Ti-Rh-Pd-Cu compound TiRhPdCu in #47 by r2SCAN => dimensionless electron–phonon coupling λ$_{el}$-ph 0.097, electronic mean free path at room temperature 26.72 nm
CaFeOS in P21 by TASK => maximum site-projected spin moment 3.553 μ_B
brookite TiO$_{2}$, uniaxial [001] strain of -0.8% by Buckingham (force field) => V/N 11 Å³/atom; vs observed: unstrained TiO2 (Pbca): volume = 10.72 Å³/atom (diffraction)
W-Mn-Fe-Al compound WMnFeAl in #216, (001)-plane biaxial strain: -1% by PBEsol => V/N 12 Å³/atom
Zr2Ag2GaAl in P-6m2 by LDA => computed bandgap energy 0.0 eV
MgAg$_{2}$SiS$_{3}$Se in #8 by r2SCAN => lowest zone-center optical phonon frequency (negative if imaginary) 44.55 cm⁻¹
Sc$_{2}$CF$_{2}$ in #164 by r²SCAN+D3(BJ) => electron band mass 0.63 m0
Nb-Mo-Ru compound Nb$_{3}$MoRu$_{2}$ in #65 by r²SCAN+SOC => electronic DOS in a window of about ±0.2 eV centered on the Fermi energy 0.675 states/eV per atom
MnSr$_{2}$O$_{2}$Cl$_{2}$ in #139, uniaxial [001] strain of -0.8% by MS1 => maximum site-projected spin moment 4.484 μ_B
barium palladium phosphide (Ba$_{2}$Pd$_{3}$P) in #25 by LDA => electronic DOS in a window of about ±0.2 eV centered on the Fermi energy 0.536 states/eV per atom
Ni$_{3}$ZnSr$_{2}$Si$_{4}$N$_{2}$ in #21 by PBEsol => heat of formation -0.7 eV atom⁻¹
Nb-Ag-Cu compound NbAgCu$_{4}$ in #216 by HSE06 => heat of formation 0.2 eV atom⁻¹
Al$_{2}$GaBP$_{4}$ in #156 by HISS+SOC => computed bandgap energy 1.9 eV
MoCs$_{2}$Cl$_{4}$Br$_{2}$ in #139 by HSE06 => heat of formation -1.5 eV atom⁻¹
Pb4CdSTe4 in R-3m, +0.8% biaxial strain in the (0001) plane by HSE06 => computed bandgap energy 1.0 eV
hexagonal close-packed Lu, (11-20)-plane biaxial strain: +3% by BLYP => electronic DOS in a window of about ±0.2 eV centered on the Fermi energy 1.909 states/eV per atom, average Fermi velocity 2.629 10⁵ m/s, strain energy 15.11 meV atom⁻¹, mean biaxial stress (tension positive) 2.577 GPa
Mg2Cd4S3Se3 in Cm by GLLB-SC => computed bandgap energy 1.3 eV
Ti4MoCu3 in P4/mmm by MACE-MPA-0 (machine-learned potential) => K$_{0}$ 127 GPa
strontium bromide (SrBr$_{2}$) in #136, cell parameters taken from CaBr$_{2}$ by HSE06 => computed lowest direct bandgap 6.044 eV
barium vanadium nickel phosphide (BaVNiP$_{2}$) in #119 by PBEsol => shear sound speed (polycrystalline) 2.939 km/s, Debye characteristic temperature from elastic data 366.8 K
barium copper platinum germanide (Ba$_{2}$CuPtGe$_{6}$) in #38 by r2SCAN => V/N 21 Å³/atom
CsBrF$_{2}$ in #58 by HSE06+BSE => binding energy E$_{b}$ of the lowest-energy direct exciton 3.834 eV, energy of the first bright exciton 3.323 eV
HfCu4Au in F-43m by r2SCAN => V/N 14 Å³/atom
Sc2AgGa3 in Pmm2, at 8 GPa by BLYP => V/N 18 Å³/atom